Within hybrid DFT (HSE06), V4ZnCu3O14 (P1) (remark: without scattering by spins) is found to have an a-axis lattice thermal conductivity at 300 K (BTE, HSE06) of 1.73 W/mK, a HSE06 phonon thermal conductivity in the b direction at 300 K from Boltzmann transport theory of 1.63 W/mK, a lattice thermal conductivity along the c axis at 300 K (BTE, HSE06) of 2.29 W/mK, a direction-averaged LTC in the isotopically pure limit at 300 K (phonon BTE at the HSE06 level) of 1.79 W/mK and a κL along the highest-κL direction (BTE, HSE06, 300 K) of 2.31 W/mK.

Within hybrid DFT (HSE06), GaCu2Te3 (Cc) (remark: without scattering by electrons; metallic, and in good metals electrons carry most of the heat; the lattice part leaves out scattering by electrons, so may be too high) is found to have an a-axis lattice thermal conductivity at 300 K (BTE, HSE06) of 9.10 W/mK, a HSE06 phonon thermal conductivity in the b direction at 300 K from Boltzmann transport theory of 8.53 W/mK, a lattice thermal conductivity along the c axis at 300 K (BTE, HSE06) of 9.01 W/mK, a direction-averaged LTC in the isotopically pure limit at 300 K (phonon BTE at the HSE06 level) of 8.93 W/mK and a κL along the highest-κL direction (BTE, HSE06, 300 K) of 9.34 W/mK.

beta-AlNaO2 was studied in hybrid DFT (HSE06), where its a-axis lattice thermal conductivity at 300 K (BTE, HSE06) equals 7.51 W/mK, its HSE06 phonon thermal conductivity in the b direction at 300 K from Boltzmann transport theory equals 10.13 W/mK, its lattice thermal conductivity along the c axis at 300 K (BTE, HSE06) equals 8.56 W/mK, its phonon mean free path at 50% cumulative lattice thermal conductivity at 300 K (BTE, HSE06) equals 54.4 nm, its direction-averaged LTC in the isotopically pure limit at 300 K (phonon BTE at the HSE06 level) equals 8.75 W/mK and its Γ_4ph/Γ_total of heat-carrying modes (300 K, BTE, HSE06) equals 7.6 %.

Sr4SbAsO (I4mm) was studied in hybrid DFT (HSE06), where its a-axis lattice thermal conductivity at 300 K (BTE, HSE06) equals 2.11 W/mK, its HSE06 phonon thermal conductivity in the b direction at 300 K from Boltzmann transport theory equals 2.11 W/mK, its lattice thermal conductivity along the c axis at 300 K (BTE, HSE06) equals 1.42 W/mK, its phonon mean free path at 50% cumulative lattice thermal conductivity at 300 K (BTE, HSE06) equals 20.6 nm, its direction-averaged LTC in the isotopically pure limit at 300 K (phonon BTE at the HSE06 level) equals 1.89 W/mK and its Γ_4ph/Γ_total of heat-carrying modes (300 K, BTE, HSE06) equals 12.0 %.

orthorhombic perovskite TmLaO3 was studied in hybrid DFT (HSE06), where its a-axis lattice thermal conductivity at 300 K (BTE, HSE06) equals 2.32 W/mK, its HSE06 phonon thermal conductivity in the b direction at 300 K from Boltzmann transport theory equals 2.33 W/mK, its lattice thermal conductivity along the c axis at 300 K (BTE, HSE06) equals 2.22 W/mK, its phonon mean free path at 50% cumulative lattice thermal conductivity at 300 K (BTE, HSE06) equals 28.8 nm, its direction-averaged LTC in the isotopically pure limit at 300 K (phonon BTE at the HSE06 level) equals 2.29 W/mK and its Γ_4ph/Γ_total of heat-carrying modes (300 K, BTE, HSE06) equals 23.1 %.

Mg3Se2S (Cc) was studied in hybrid DFT (HSE06), where its a-axis lattice thermal conductivity at 300 K (BTE, HSE06) equals 13.18 W/mK, its HSE06 phonon thermal conductivity in the b direction at 300 K from Boltzmann transport theory equals 11.03 W/mK, its lattice thermal conductivity along the c axis at 300 K (BTE, HSE06) equals 13.07 W/mK, its phonon mean free path at 50% cumulative lattice thermal conductivity at 300 K (BTE, HSE06) equals 133.4 nm, its direction-averaged LTC in the isotopically pure limit at 300 K (phonon BTE at the HSE06 level) equals 12.87 W/mK and its Γ_4ph/Γ_total of heat-carrying modes (300 K, BTE, HSE06) equals 9.7 %.

Bi4Ta2O11 (P-1) was studied in hybrid DFT (HSE06), where its a-axis lattice thermal conductivity at 300 K (BTE, HSE06) equals 1.44 W/mK, its HSE06 phonon thermal conductivity in the b direction at 300 K from Boltzmann transport theory equals 1.87 W/mK, its lattice thermal conductivity along the c axis at 300 K (BTE, HSE06) equals 1.27 W/mK, its phonon mean free path at 50% cumulative lattice thermal conductivity at 300 K (BTE, HSE06) equals 9.4 nm, its direction-averaged LTC in the isotopically pure limit at 300 K (phonon BTE at the HSE06 level) equals 1.52 W/mK and its Γ_4ph/Γ_total of heat-carrying modes (300 K, BTE, HSE06) equals 14.3 %.

AgZn2AlS4 (I-42m) was studied in hybrid DFT (HSE06), where its a-axis lattice thermal conductivity at 300 K (BTE, HSE06) equals 5.61 W/mK, its HSE06 phonon thermal conductivity in the b direction at 300 K from Boltzmann transport theory equals 5.61 W/mK, its lattice thermal conductivity along the c axis at 300 K (BTE, HSE06) equals 4.12 W/mK, its phonon mean free path at 50% cumulative lattice thermal conductivity at 300 K (BTE, HSE06) equals 156.9 nm, its direction-averaged LTC in the isotopically pure limit at 300 K (phonon BTE at the HSE06 level) equals 5.21 W/mK and its relative weight of four-phonon processes in the scattering of heat-conducting phonons at 300 K with the HSE06 hybrid functional equals 21.5 %.

Within hybrid DFT (HSE06), Ca10V6O25 (P-6) is found to have an a-axis lattice thermal conductivity at 300 K (BTE, HSE06) of 1.10 W/mK, a HSE06 phonon thermal conductivity in the b direction at 300 K from Boltzmann transport theory of 1.10 W/mK, a lattice thermal conductivity along the c axis at 300 K (BTE, HSE06) of 1.32 W/mK, a phonon mean free path at 50% cumulative lattice thermal conductivity at 300 K (BTE, HSE06) of 8.2 nm, a direction-averaged LTC in the isotopically pure limit at 300 K (phonon BTE at the HSE06 level) of 1.18 W/mK and a Γ_4ph/Γ_total of heat-carrying modes (300 K, BTE, HSE06) of 27.8 %.

Gd6MnPo2 (P-62m) was studied in hybrid DFT (HSE06) (remark: without scattering by electrons or spins, k-mesh untested; metallic, and in good metals electrons carry most of the heat; the lattice part leaves out scattering by electrons, so may be too high), where its a-axis lattice thermal conductivity at 300 K (BTE, HSE06) equals 1.02 W/mK, its HSE06 phonon thermal conductivity in the b direction at 300 K from Boltzmann transport theory equals 1.02 W/mK, its lattice thermal conductivity along the c axis at 300 K (BTE, HSE06) equals 1.34 W/mK, its direction-averaged LTC in the isotopically pure limit at 300 K (phonon BTE at the HSE06 level) equals 1.13 W/mK and its κL along the highest-κL direction (BTE, HSE06, 300 K) equals 1.34 W/mK.

Within hybrid DFT (HSE06), AlCa3N3 (P21/c) is found to have an a-axis lattice thermal conductivity at 300 K (BTE, HSE06) of 3.27 W/mK, a HSE06 phonon thermal conductivity in the b direction at 300 K from Boltzmann transport theory of 3.08 W/mK, a lattice thermal conductivity along the c axis at 300 K (BTE, HSE06) of 3.34 W/mK, a phonon mean free path at 50% cumulative lattice thermal conductivity at 300 K (BTE, HSE06) of 18.5 nm, a direction-averaged LTC in the isotopically pure limit at 300 K (phonon BTE at the HSE06 level) of 3.23 W/mK and a Γ_4ph/Γ_total of heat-carrying modes (300 K, BTE, HSE06) of 10.1 %.

Within hybrid DFT (HSE06), CrCuO2 (R-3m) (remark: without scattering by spins) is found to have an a-axis lattice thermal conductivity at 300 K (BTE, HSE06) of 77.60 W/mK, a HSE06 phonon thermal conductivity in the b direction at 300 K from Boltzmann transport theory of 77.60 W/mK, a lattice thermal conductivity along the c axis at 300 K (BTE, HSE06) of 90.73 W/mK, a direction-averaged LTC in the isotopically pure limit at 300 K (phonon BTE at the HSE06 level) of 84.12 W/mK and a κL along the highest-κL direction (BTE, HSE06, 300 K) of 90.73 W/mK. In the lab, it shows a thermal conductivity of 5.5 W/(m K) (polycrystal, 300 K).

α-TiY2O5 was studied in hybrid DFT (HSE06), where its a-axis lattice thermal conductivity at 300 K (BTE, HSE06) equals 5.78 W/mK, its HSE06 phonon thermal conductivity in the b direction at 300 K from Boltzmann transport theory equals 9.77 W/mK, its lattice thermal conductivity along the c axis at 300 K (BTE, HSE06) equals 6.25 W/mK, its phonon mean free path at 50% cumulative lattice thermal conductivity at 300 K (BTE, HSE06) equals 54.0 nm, its direction-averaged LTC in the isotopically pure limit at 300 K (phonon BTE at the HSE06 level) equals 7.29 W/mK and its Γ_4ph/Γ_total of heat-carrying modes (300 K, BTE, HSE06) equals 2.9 %.

calcite-type GaBO3 was studied in hybrid DFT (HSE06), where its a-axis lattice thermal conductivity at 300 K (BTE, HSE06) equals 15.54 W/mK, its HSE06 phonon thermal conductivity in the b direction at 300 K from Boltzmann transport theory equals 15.54 W/mK, its lattice thermal conductivity along the c axis at 300 K (BTE, HSE06) equals 15.87 W/mK, its phonon mean free path at 50% cumulative lattice thermal conductivity at 300 K (BTE, HSE06) equals 35.4 nm, its direction-averaged LTC in the isotopically pure limit at 300 K (phonon BTE at the HSE06 level) equals 15.94 W/mK and its Γ_4ph/Γ_total of heat-carrying modes (300 K, BTE, HSE06) equals 3.0 %.

Bi2Si3O9 (P63/m) was studied in hybrid DFT (HSE06), where its a-axis lattice thermal conductivity at 300 K (BTE, HSE06) equals 2.79 W/mK, its HSE06 phonon thermal conductivity in the b direction at 300 K from Boltzmann transport theory equals 2.79 W/mK, its lattice thermal conductivity along the c axis at 300 K (BTE, HSE06) equals 2.38 W/mK, its phonon mean free path at 50% cumulative lattice thermal conductivity at 300 K (BTE, HSE06) equals 44.6 nm, its direction-averaged LTC in the isotopically pure limit at 300 K (phonon BTE at the HSE06 level) equals 2.67 W/mK and its Γ_4ph/Γ_total of heat-carrying modes (300 K, BTE, HSE06) equals 12.4 %.

Within hybrid DFT (HSE06), PtMgSm2O6 (P21/c) is found to have an a-axis lattice thermal conductivity at 300 K (BTE, HSE06) of 5.41 W/mK, a HSE06 phonon thermal conductivity in the b direction at 300 K from Boltzmann transport theory of 5.78 W/mK, a lattice thermal conductivity along the c axis at 300 K (BTE, HSE06) of 5.67 W/mK, a phonon mean free path at 50% cumulative lattice thermal conductivity at 300 K (BTE, HSE06) of 53.4 nm, a direction-averaged LTC in the isotopically pure limit at 300 K (phonon BTE at the HSE06 level) of 5.63 W/mK and a Γ_4ph/Γ_total of heat-carrying modes (300 K, BTE, HSE06) of 7.6 %.